Task: estimate the optB86b-vdW result for orthorhombic OSn in Pnma.
Answer: mean atomic volume 19.0 Å^3/atom
In the lab, OSn (P4/nmm) shows a volume of 17.48 Å³/atom (diffraction).

Task: estimate the r2SCAN meta-GGA result for rhombohedral CsO₇ScV₂ in R3m.
Answer: mean atomic volume 18.2 Å^3/atom